Computed values

Crystal  Space group  System  expt.  Theory  Theoretical band gap [eV]
CsK₃H₄  I4/mmm, #139  (001)-plane biaxial strain: +2.4%  -  DFT (LDA)  2.1
ScAlTa₂O₈  P2/m, #10  -  -  RS-DDH  4.3
Rb₂K₂SeS  Pmn2₁, #31  (010)-plane biaxial strain: +0.5%  -  DFT-PBEsol  2.1
Mg₂Si₂PSbAs₂  C2, #5  (001)-plane biaxial strain: +3%, cell clamped out of plane  -  rSCAN  1.2
Hf₂Se₃Te  Cm, #8  P = 8 GPa  -  DFT (r2SCAN)  0.0
BaPdAlGa  R3m, #160  keeping the BaPdZnGa lattice  -  hybrid DFT (HSE06)  0.0
Hf₃Nb₅Ru₄  I4/mmm, #139  -  -  hybrid DFT (HSE06)  0.0
alpha-SnS  Pnma  +2% biaxial strain in the (100) plane, other dimensions held  unstrained SnS (orthorhombic, Pnma): band gap = 1.07 eV (ceramic)  hybrid DFT (HSE06)  1.7
KGeAs  R3m, #160  -  -  SG4  0.5
Ce2O2Te  P-3m1  -  Ce2O2Te (I4/mmm): band gap = 2.1 eV (powder, diffuse reflectance)  LDA (VWN)  0.0
HfPtSi  F-43m, #216  P = 10 GPa  -  DFT (LDA)  1.6
CuAgB₂S₂Se₂  C2, #5  (010)-plane biaxial strain: +1.6%, cell clamped out of plane  -  HISS  3.1
TiTa₂Ru₅Al₂  P4/mmm, #123  -  -  hybrid DFT (HSE06)  0.0
Mg₂CdZnTe₄  P3m1, #156  -  -  DFT (r2SCAN)  1.7
CdI2-type silicon disulfide  P-3m1, #164  -  -  hybrid DFT (HSE06)  2.3
Sc₂BN₃  C2/m, #12  -  -  DFT (r2SCAN)  0.0